According to PBE, Ni2Si [Pnma] has an average volume per atom of 11 Å³ per atom. Experimentally, it has a volume of 10.92 Å³/atom (diffraction).
At the PET-OMat-S (machine-learned potential) level, RuCoPtAl3 [No. 99] shows an average volume per atom of 13 Å³ per atom.
According to PBE+D3(BJ), ordered Cd0.5Zn0.5PS3 [No. 5] (ε_biax = -2% in the (001) plane) has an average volume per atom of 20 Å³ per atom.
According to PBEsol, Ba2PdO3 [Immm] (+3% biaxial strain in the (001) plane) has an average volume per atom of 18 Å³ per atom. Measurements on unstrained Ba2PdO3 (Immm) find a volume of 17.39 Å³/atom (diffraction).
According to LDA, Li3Cd [No. 225] has an average volume per atom of 16 Å³ per atom.
At the PBEsol level, HfZr3O8 [I-42m] (-1.5% biaxial strain in the (110) plane) shows an average volume per atom of 11 Å³ per atom.
According to PBE, WTiO4 [No. 65] (under uniaxial strain of +1.5% in the [001] direction) has an average volume per atom of 11 Å³ per atom.
According to MACE-MPA-0 (machine-learned potential), ZrSnO4 [Cmmm] (-3% biaxial strain in the (010) plane) has an average volume per atom of 12 Å³ per atom.
According to GFN1-xTB (tight binding), AlB5As6 [No. 38] (pressure: 1 GPa) has an average volume per atom of 17 Å³ per atom.
According to PBEsol, TaW3Ag [No. 8] (pressure: 5 GPa) has an average volume per atom of 16 Å³ per atom.
According to PBEsol, GaAl5N6 [P3m1] has an average volume per atom of 11 Å³ per atom.
According to LDA, ε-InSe (ε_biax = -2.4% in the (0001) plane) has an average volume per atom of 27 Å³ per atom.
At the LDA level, InGaPAs [R3m] shows an average volume per atom of 24 Å³ per atom.
At the PBE level, In3SbAs2 [No. 156] shows an average volume per atom of 32 Å³ per atom.
At the PBE level, Hf2RuN3 [No. 139] shows an average volume per atom of 11 Å³ per atom.
According to SevenNet-0 (machine-learned potential), YSc6InN8 [No. 12] (under uniaxial strain of +1.6% in the [001] direction) has an average volume per atom of 12 Å³ per atom.
According to PBE, ScCu2AlO4 [No. 164] has an average volume per atom of 12 Å³ per atom.
According to LDA, S [No. 152] (remark: doubtful: it relaxed to a cell whose proportions differ from the given one's by over 8%) has an average volume per atom of 20 Å³ per atom. In the lab, S (Fddd) shows a volume of 25.52 Å³/atom (diffraction).
At the PBE+D3(BJ) level, ordered WSe1.75Te0.25 [No. 156] shows an average volume per atom of 20 Å³ per atom.
At the PBE+D3(BJ) level, ordered Zr0.5Ti0.5Cl4 [No. 3] shows an average volume per atom of 26 Å³ per atom.
At the LDA level, CoZnO2 [P3m1] (-3% biaxial strain in the (0001) plane) (remark: not the ground state) shows an average volume per atom of 11 Å³ per atom.
According to PBEsol, HgGeBi2 [No. 156] has an average volume per atom of 35 Å³ per atom.
At the PBE level, Ni4MnGe3 [No. 139] (remark: doubtful) shows an average volume per atom of 12 Å³ per atom.
At the MACE-MPA-0 (machine-learned potential) level, KLaNb2O6 [P4/mmm] shows an average volume per atom of 13 Å³ per atom.
According to SevenNet-l3i5 (machine-learned potential), spinel Co2GeO4 has an average volume per atom of 11 Å³ per atom.
At the LDA level, ilmenite CdSnO3 [R-3] shows an average volume per atom of 13 Å³ per atom.
At the r2SCAN level, SnGeSi2O8 [Cmm2] (-2% biaxial strain in the (001) plane) shows an average volume per atom of 9 Å³ per atom.
At the Stillinger-Weber (force field) level, Hg3Zn3S5Se [No. 156] shows an average volume per atom of 23 Å³ per atom.
According to PBEsol, Ag2AuSn [F-43m] has an average volume per atom of 18 Å³ per atom.
At the PBEsol level, ordered Sn0.1Ge0.8Si0.1 [No. 8] shows an average volume per atom of 24 Å³ per atom.
At the PBE+U level, LiCoAlF6 [No. 163] shows an average volume per atom of 10 Å³ per atom.
At the LDA level, LiNbO3 [No. 12] shows an average volume per atom of 12 Å³ per atom. In experiments on LiNbO3 (R3c), the volume is 10.63 Å³/atom (293 K, diffraction).